DFT results

The point defect Ga_Hf^{0} (14-fold site) in Hf6CuGa2 (#189) (27-atom cell, from the pure elements) was studied in r2SCAN-L (remark: doubtful: it includes the strain energy of another functional's geometry), where its E_form equals -0.15 eV. The point defect Ir_Cd in wurtzite cadmium telluride (1 in 18) was studied in DD-r2SCANH (remark: doubtful: the step to a band edge, which was taken from another method's bands, may not hold here), where its calculated largest spacing between adjacent energy levels near the Fermi level equals 1.272 eV and its calculated highest occupied to lowest unoccupied eigenvalue gap equals 1.272 eV. As measured, CdTe (P63mc) has a band gap of 1.47 eV (film, UV-Vis absorption). Cs2TiBr5I (100) (#107) (3.8 Å film) was studied in hybrid DFT (HSE06), where its calculated Eg (direct) equals 2.606 eV. Within DFT (r2SCAN), Ir2AuZn3 (C2/m) is found to have a DOS near EF (about ±0.4 eV) of 0.210 states/eV per atom. Within DFT-PBEsol, a neutral N vacancy (site 4 of 4) in Hf4Zr3N7 (C2/m) (42-atom cell) is found to have a DOS near EF (about ±0.4 eV) of 0.332 states/eV per atom. The (10-10) surface of TlNO2 (P3121) (6.4 Å film) was studied in DFT (r2SCAN), where its surface energy σ equals 0.14 J m-2. Within DFT-PBEsol, Ti2Pd3 (010) (#63) (4.7 Å film) is found to have a surface energy σ of 1.75 J m-2. Hf4SnSe9Te (#8) was studied in rVV10, where its DOS near EF (about ±0.4 eV) equals 0.197 states/eV per atom. Mn4RhCo3 (I4/mmm) was studied in PET-OMat-S (machine-learned potential), where its ΔHf equals -0.08 eV per atom. The point defect La_Ba (13-fold site) in Ba5GaSi2 (#69) (1 in 20) was studied in r2SCAN+SOC, where its DOS near EF (about ±0.4 eV) equals 0.785 states/eV per atom. Within DFT (r2SCAN), Fe6Pd3PtNi4 (#1) is found to have a DOS near EF (about ±0.4 eV) of 0.745 states/eV per atom, a spin polarisation near the Fermi level of -64.77 %, a highest spin moment of any atom of 3.158 μ_B and a mixing enthalpy with respect to C2/m Fe3Pt2Ni2 and C2/m Fe3Pd2Ni2 of -1.751 meV/atom. Br substituting for Se in Sc5CSe4 (I4/m) (1 in 12) was studied in hybrid DFT (HSE06), where its DOS near EF (about ±0.4 eV) equals 0.393 states/eV per atom. Within DFT (r2SCAN), LuCuCoAsP (#20) is found to have a ρ_calc of 9.066 g cm⁻³, an average nearest-neighbor distance ⟨dNN⟩ of 2.399 Å, an a-axis lattice constant of 5.531 Å, a b-axis lattice constant of 9.755 Å, a lattice constant c of 5.477 Å and a mean interatomic distance between phosphorus and its 5 nearest neighbouring atoms of 2.266 Å. Zr4CoGa (101) (#124) (8.3 Å film) was studied in SG4, where its DOS near EF (about ±0.2 eV) equals 1.301 states/eV per atom. Within MACE-MPA-0 (machine-learned potential), IrAl3 (#136) is found to have a mean atomic volume of 17.5 Å3/atom. A 2D form of TiSn2TaS8 was studied in DFT (LDA), where its DOS near EF (about ±0.4 eV) equals 0.246 states/eV per atom.